Compound, Space group, Case, Theory, Remark, Formation energy from the elements [eV/atom], experiment
Sn4Ge3, C2/m, -, GGA-PBE, -, 0.19, -
monoclinic ordered In0.3Ga0.5Al0.2As, Pm, -, PET-OMat-S (machine-learned potential), -, -0.31, -
trigonal TaVC, P3m1, -, GGA-PBE, doubtful: it includes the strain energy of another functional's geometry, -0.53, -
cubic CsRbZrCl6, F-43m, -, PET-OMat-S (machine-learned potential), -, -2.18, -
NaLiCu2Hf4Se10, Amm2, -, GGA-PBE, -, -1.16, -
tetragonal MnPdNiAl, P4mm, -, GGA-PBEsol, doubtful: it includes the strain energy of another functional's geometry, -0.40, -
trigonal ordered HfSe0.5S1.5, P-3m1, -, PBE+D3(BJ), -, -1.60, -
N-phase sodium niobate, -, -, GGA-PBE, doubtful: it includes the strain energy of another functional's geometry, -2.51, "NaNbO3 (rhombic, Pbcm): formation enthalpy -2.747 eV/atom (298 K)"
hexagonal ordered MgS0.25Se0.75, P-6m2, -, GGA-PBEsol, -, -1.25, -
monoclinic Ge2SiC3, Cm, -, GGA-PBE, -, 0.44, -
monoclinic cadmium metasilicate, Cm, -, MACE-MPA-0 (machine-learned potential), -, -1.99, CdSiO3 (phase not stated): formation enthalpy -1189 kJ/mol (298 K)
MgV2O6, C2/m, -, GGA-PBEsol, doubtful: it includes the strain energy of another functional's geometry, -2.43, formation enthalpy -2208.3 kJ/mol (298 K)
Bi2Te3, R-3m, -, r2SCAN+D3(BJ), doubtful: it includes the strain energy of another functional's geometry, -0.27, formation enthalpy -78.24 kJ/mol (298 K)
orthorhombic ordered Ga0.5Al0.5, Aem2, -, PET-OMat-S (machine-learned potential), -, 0.07, -
trigonal CaV2As2, P-3m1, -, AM05, doubtful: it includes the strain energy of another functional's geometry, -0.57, -
rhombohedral Bi2LaFeO6, R3, -, GGA-PBE, -, -1.69, -
monoclinic ordered Ba0.5SrCa1.5Hg2, Pm, -, GGA-PBEsol, -, -0.48, -
monoclinic ordered ZnGa0.5Al0.5InO4, C2/m, -, GGA-PBE, -, -1.81, -
monoclinic ordered Si0.5Ge0.5O2, P2_1/c, -, RPBE, doubtful: it includes the strain energy of another functional's geometry, -1.53, -
monoclinic ordered Hf0.8Zr0.2S2, C2/m, "ultrathin sheet, layer number N = 1", PBE+D3(BJ), -, -1.60, -
InGaAl2O6, Cm, -, DFT-LDA, doubtful: it includes the strain energy of another functional's geometry, -2.61, -
2H-tantalum disulfide, P6_3/mmc, -, GGA-PBE, doubtful: it includes the strain energy of another functional's geometry, -1.07, "formation enthalpy -354 kJ/mol (powder, Kubaschewski's thermochemical tables)"
Cu2InGaO4, P-3m1, -, DFT-LDA, doubtful: it includes the strain energy of another functional's geometry, -1.36, -
trigonal Ge3SSeTe, P3m1, -, DFT-LDA, -, -0.22, -